Formula; Symmetry; observed; Theory; Calculated minimum direct energy gap [eV]
Be₂O₄Si; #148; band gap 8.5 eV (single crystal, 300 K, estimate from VUV reflection and luminescence excitation spectra); r2SCANh; 7.73